{"formula": "Al5P2AsN2", "sg": "I-4m2", "case": "at a pressure of 1.5 GPa", "xc": "vdW-DF3-opt1", "volume [Å³/atom]": 16.0}
{"formula": "Zn4Al3GaP4O4", "sg": "P1", "xc": "DFT-PBEsol", "volume [Å³/atom]": 15.4}
{"formula": "Mo3AsP2", "sg": "P-6m2", "xc": "DFT-HSE06", "volume [Å³/atom]": 14.6}
{"formula": "ordered SnS0.25Se1.75", "sg": "P3m1", "xc": "r2SCAN+D3(BJ)", "volume [Å³/atom]": 25.9}
{"formula": "Ti6GaSi", "sg": "Pm-3", "xc": "HISS", "volume [Å³/atom]": 15.8}
{"formula": "ordered AlSb0.25As0.75", "sg": "P21", "xc": "GFN1-xTB (tight binding)", "volume [Å³/atom]": 19.9}
{"formula": "Sc3NiGa2Al3", "sg": "P-62m", "xc": "N12", "volume [Å³/atom]": 16.7}
{"formula": "AuAlS2", "sg": "P42/m", "xc": "r2SCAN+D3(BJ)", "volume [Å³/atom]": 24.8}
{"formula": "Si4C3Ge", "sg": "Pmm2", "xc": "DFT-HSE06", "volume [Å³/atom]": 12.3}
{"formula": "Mg3Pd6Ag2Au", "sg": "C2/m", "case": "+1.6% isotropic strain within the (001) plane", "xc": "SevenNet-l3i5 (machine-learned potential)", "volume [Å³/atom]": 16.6}
{"formula": "TiMo5", "sg": "Cmmm", "xc": "DFT-PBEsol", "volume [Å³/atom]": 15.3}
{"formula": "ordered Ba0.75Ca0.25Se", "sg": "Pm-3m", "xc": "PET-OMAD-S (machine-learned potential)", "volume [Å³/atom]": 33.2}
{"formula": "Cu2CaGeS2Te2", "sg": "Fmm2", "xc": "SevenNet-l3i5 (machine-learned potential)", "volume [Å³/atom]": 25.0}
{"formula": "Ni8Al3B", "sg": "P422", "xc": "DFT-HSE06", "volume [Å³/atom]": 11.1}
{"formula": "stannite Cu2CdSnTe4", "case": "uniaxial strain ε = -0.8% along [001]", "xc": "MACE-MPA-0 (machine-learned potential)", "volume [Å³/atom]": 31.2}
{"formula": "MgAuZn2Se4", "sg": "I-42m", "xc": "DFT-HSE06", "volume [Å³/atom]": 24.5}
{"formula": "PtAu2In", "sg": "I-4m2", "xc": "mBEEF", "volume [Å³/atom]": 17.0}
{"formula": "ordered Ga0.2Al0.8N", "sg": "Immm", "case": "uniaxial strain ε = -1.5% along [010]", "xc": "PET-OMat-S (machine-learned potential)", "volume [Å³/atom]": 8.6}
{"formula": "InAlPSb", "sg": "Cm", "xc": "DFT-r2SCAN", "volume [Å³/atom]": 27.3}
{"formula": "Co2RuSi2", "sg": "I4/mmm", "case": "-1% isotropic strain within the (001) plane", "xc": "DFT-r2SCAN", "volume [Å³/atom]": 12.0}
{"formula": "ZrSnNi4", "sg": "F-43m", "case": "at a pressure of 2.5 GPa", "xc": "DFT-PBEsol", "volume [Å³/atom]": 13.1}
{"formula": "BaZrO3 (barium zirconate)", "sg": "I4/mcm", "case": "-1.5% isotropic strain within the (001) plane", "experiment": "unstrained BaZrO3 (Pm-3m): volume 14.73 Å³/atom (diffraction)", "xc": "PET-OMat-S+D3(BJ) (machine-learned potential)", "volume [Å³/atom]": 14.6}
{"formula": "Sr3CuAg2As3", "sg": "R32", "case": "at a pressure of 4 GPa", "xc": "r2SCAN+D4", "volume [Å³/atom]": 22.7}
{"formula": "rock-salt GaN", "sg": "Fm-3m", "experiment": "GaN (P63mc): volume 11.52 Å³/atom (diffraction)", "xc": "AM05", "volume [Å³/atom]": 9.4}
{"formula": "LaIrH6", "sg": "R-3m", "case": "+2.4% isotropic strain within the (11-20) plane", "xc": "vdW-DF3-opt1", "volume [Å³/atom]": 9.4}
{"formula": "β-Ga2Se3", "sg": "Cc", "case": "+3% biaxial strain in the (010) plane", "experiment": "unstrained Ga2Se3 (Cc): volume 24.56 Å³/atom (diffraction)", "xc": "DFT (LDA)", "volume [Å³/atom]": 24.6}
{"formula": "Y2AlInO6", "sg": "Cm", "case": "-2% isotropic strain within the (100) plane", "xc": "DFT-r2SCAN", "volume [Å³/atom]": 12.5}
{"formula": "V3Fe", "sg": "Pm-3n", "xc": "TM", "volume [Å³/atom]": 12.4}
{"formula": "WHfTiO6", "sg": "P1", "xc": "DFT-HSE06", "volume [Å³/atom]": 20.9}
{"formula": "HfIr2Pt", "sg": "Cmmm", "xc": "SevenNet-0 (machine-learned potential)", "volume [Å³/atom]": 15.8}
{"formula": "CaZnOS (calcium zinc oxysulfide)", "sg": "P63mc", "case": "uniaxial strain ε = -0.75% along [11-20]", "xc": "MACE-MPA-0 (machine-learned potential)", "volume [Å³/atom]": 17.6}
{"formula": "W2Nb3C5", "sg": "P-6m2", "xc": "DFT-PBEsol", "volume [Å³/atom]": 10.9}